Computed values

| Compound | Space group | Case | Method | Remark | Result | experiment |
|---|---|---|---|---|---|---|
| Ge2 Mo1 Si2 W1 | #12 | superlattice with 2/2 periodicity | PET-OMat-S (machine-learned potential) | - | volume 14 Å³ per atom | - |
| Sr2MgZnF8 | P4/mmm | 2 + 2 superlattice | SevenNet-l3i5 (machine-learned potential) | - | energy of formation -3.3 eV per atom | - |
| MoTe₂ (molybdenum ditelluride) | - | 2D form | DFT-LDA | - | ionization potential 5.1 eV | - |
| Mo3 Nb1 | #123 | - | DFT-LDA | - | density of states within about 0.4 eV of the Fermi level 0.567 states/eV per atom | - |
| 3R-WSe2 | R3m | - | GFN1-xTB (tight binding) | - | volume 19 Å³ per atom | WSe2 (P63/mmc): volume = 20.15 Å³/atom (diffraction) |
| Ge1 O8 Si1 Sn2 | #65 | - | DFT-LDA | - | calculated band gap 1.5 eV | - |
| Ge1 Pd1 Pt1 Si1 | #6 | - | r2SCAN meta-GGA | - | density of states within about 0.4 eV of the Fermi level 0.250 states/eV per atom | - |
| Ta3AsP2 | Imm2 | - | SevenNet-0 (machine-learned potential) | - | energy of formation -0.7 eV per atom | - |
| Ba2TaSnO6 | R-3m | 2 + 2 superlattice | MACE-MPA-0 (machine-learned potential) | - | bulk modulus 82 GPa | - |
| Al2 S1 Se1 | - | 2D form, bilayer, parallel stacking, Se over S | r2SCAN+D3(BJ) | - | electron affinity 4.0 eV | - |
| RbNbO₃ (rubidium niobate) | #99 | - | DFT (PBEsol) | doubtful: it includes the strain energy of another functional's geometry | energy of formation -2.6 eV per atom | - |
| Mo1 S1 Se1 | - | 2D form, bilayer, one layer rotated by 180°, S at the hollow site | GLLB-SC | - | calculated band gap 1.2 eV | - |
| antiperovskite lithium oxychloride | - | - | DFT-LDA | - | volume 11 Å³ per atom | - |
| NbMoSe2S2 | Pm | 2 + 2 superlattice | PBE+D3(BJ) | - | volume 19 Å³ per atom | - |
| HfZrC2 | C2/m | - | WC | - | energy of formation -1.0 eV per atom | - |
| Al1 Ga2 In1 Sb4 | #6 | superlattice with 1/1 periodicity | DFT (PBEsol) | - | energy of formation -0.1 eV per atom | - |
| Se1 Te1 W1 | - | 2D form, 180°-twisted bilayer, Se-on-Te stacking | HSE03 | doubtful | electron affinity 3.2 eV | - |
| Li2SrTaNbO7 | P4/mmm | 2 + 2 superlattice | MS2 | - | calculated band gap 1.9 eV | - |
| Mo2 Re2 S2 Se5 Te1 | #156 | superlattice with 2/2 periodicity | PBE+D3(BJ) | - | density of states within about 0.4 eV of the Fermi level 0.461 states/eV per atom | - |
| InGaTe2 | - | sheet, two layers, parallel, Te over a hollow | PBE+D3(BJ) | doubtful | electron affinity 4.0 eV | - |
| Ga1 In1 S1 Te1 | - | 2D form | HSE06 hybrid DFT | doubtful | electron affinity 3.4 eV | - |
| Al10 Nb1 W1 | #149 | superlattice with 1/1 periodicity | LAK | doubtful | density of states within about 0.4 eV of the Fermi level 0.270 states/eV per atom | - |
| GaSe | - | sheet, two layers, turned 180°, Se over Se | PBE+D3(BJ) | - | electron affinity 3.9 eV | - |
| Al3 As2 Ga3 P2 Sb2 | #6 | superlattice with 1/1 periodicity | DFT (PBEsol) | - | density 4.342 g/cm³; mean distance to the nearest neighbour 2.430 Å; lattice constant a 5.737 Å; lattice constant b 4.070 Å; lattice constant c 12.21 Å; β of the conventional cell 90.02 ° | - |